Simulation summary

crystal, space group, system, experimental value, functional, remark, result
trigonal Ce2N2S, "P-3m1, no. 164", on the lattice of Ce2N2Se, -, r2SCAN+D3(BJ)-ATM+SOC, -, calculated band gap 1.1 eV
trigonal HfPtReSe6, "P3m1, no. 156", -, -, mBEEF, doubtful: it includes the strain energy of another functional's geometry, formation energy -0.5 eV per atom
hexagonal Mn3Ge, P63/mmc, -2.4% biaxial strain in the (11-20) plane, -, r2SCAN, -, strain normal to the (11-20) plane 0.995 %
MgZnO2, P3m1, -2% biaxial strain in the (0001) plane, "Mg0.5Zn0.5O (alloy): band gap = 4.5 eV (film, metastable solid solution)", r2SCAN0, -, calculated band gap 4.4 eV
orthorhombic Al2Ca2S5, "Ima2, no. 46", -, -, MS-B86bl, -, calculated smallest direct gap 1.665 eV
monoclinic CdMgSTe4Zn3, "Cm, no. 8", -, -, LDA, -, hole mass (harmonic mean over directions) 0.207 m_e
hexagonal AlCu6In, "P-6m2, no. 187", -, -, r2SCAN+D4, -, formation energy -0.1 eV per atom
rhombohedral F6PdZr, "R-3, no. 148", -, -, EV93, -, calculated band gap 0.0 eV
SnSi5C6, P3m1, -, -, r2SCAN, -, volume 11 Å³ per atom
ZrRh2Zn, Fm-3m, on the lattice of TiRh2Zn, -, HSEsol+SOC, -, density of states within about 0.2 eV of the Fermi level 0.107 states/eV per atom
Li3TaSe2Te2, Cmm2, -, -, LDA, doubtful, hole mass (harmonic mean over directions) 1.184 m_e
monoclinic Ge2SnTe4, "C2/m, no. 12", -, -, r2SCAN, -, volume 30 Å³ per atom
tetragonal LiNi2P2, "I4/mmm, no. 139", -, -, SG4, -, lowest optical phonon at the zone centre (negative if imaginary) 169.6 cm⁻¹
BaSr7Sn16, Pm, -, -, PET-OMAD-S (machine-learned potential), -, transverse speed of sound in a polycrystal 1.438 km/s; elastic Debye temperature 152.1 K
triclinic Br4CdH4Hg3, "P1, no. 1", -, -, r2SCAN, doubtful: the cell and its end members may not have kept one structure, energy of mixing from HgHBr and CdHBr in the P1 structure -21.31 meV/atom
scheelite-type ScVO4, I41/a, +1% biaxial strain in the (110) plane, -, r2SCAN+D3(BJ)-ATM, -, mean electronic relative permittivity 5.511; long-wavelength refractive index (mean over directions) 2.348
tetragonal Ag4AlInSc6, "I4/mmm, no. 139", on the lattice of Sc6Cu4AlIn, -, r2SCAN, without LO-TO splitting, highest zone-center phonon 327 cm⁻¹
InGa5As6, P3m1, -, -, PBEsol, -, shear modulus (Hill average) 37.68 GPa; Young's modulus (Hill average) 94.78 GPa; elastic constant C11 119.1 GPa; elastic constant C12 43.32 GPa; elastic constant C13 29.64 GPa; elastic constant C33 143.3 GPa
tetragonal Ca3Pt4Zn, "I4/mmm, no. 139", -, -, r2SCAN, -, lowest optical phonon at the zone centre (negative if imaginary) 53.32 cm⁻¹
tetragonal BaS4Sr3, "P4/mmm, no. 123", -, -, LDA, -, bulk modulus 56 GPa
KScPo2, P63/mmc, -, -, PBEsol, doubtful, static dielectric constant 20
rhombohedral AlAs2B4P3, "R3m, no. 160", at 3 GPa, -, PET-OMAD-S (machine-learned potential), -, lowest optical phonon at the zone centre (negative if imaginary) 80.58 cm⁻¹
hexagonal ClI3Ti, "P63mc, no. 186", -, -, r2SCAN+D3(BJ), -, lowest optical phonon at the zone centre (negative if imaginary) 12.92 cm⁻¹
rhombohedral magnesium cyanamide, "R-3m, no. 166", -0.5% biaxial strain in the (11-20) plane, -, HSE06, -, calculated band gap 5.2 eV
trigonal CaMn2P2, "P-3m1, no. 164", +1.5% uniaxial strain along [0001], "CaMn2P2 (P-3m1): ordered moment = 4.2 μB (for Mn, give or take 0.5, at a low temperature, by neutron diffraction, on a single crystal)", HSE06, -, largest spin moment on one atom 4.518 μB
rhombohedral CHf2Mg, "R-3m, no. 166", -, -, r2SCAN+SOC, -, density of states within about 0.2 eV of the Fermi level 0.454 states/eV per atom; mean Fermi velocity 3.820 10⁵ m/s
CuAuSn, I4mm, -, -, r2SCAN, -, formation energy 0.0 eV per atom
monoclinic Ge3SiTa2, "C2, no. 5", -, -, LDA, doubtful: it includes the strain energy of another functional's geometry, formation energy -0.3 eV per atom
orthorhombic GeHf2Si, "Amm2, no. 38", -, -, optB88-vdW, -, density of states within about 0.2 eV of the Fermi level 0.299 states/eV per atom
monoclinic CdClO2Sb, "P21/m, no. 11", -, -, r2SCAN+D4, -, static dielectric constant 14
tetragonal MoNb6Pd, "I4/mmm, no. 139", -, -, PBEsol, -, volume 17 Å³ per atom
hexagonal B8Cd3Mg, "P6/mmm, no. 191", -, -, vdW-DF-cx, doubtful: it includes the strain energy of another functional's geometry, energy of mixing from MgB2 and CdB2 in the P6/mmm structure 9.860 meV/atom